{"formula": "MgCu₂", "sg": "P6/mmm", "case": "cell parameters taken from LaCu₂", "xc": "rSCAN", "theoretical band gap [eV]": 0.00, "lab value": "unstrained MgCu2 (Fd-3m): band gap = 0 eV (a metal, no gap)"}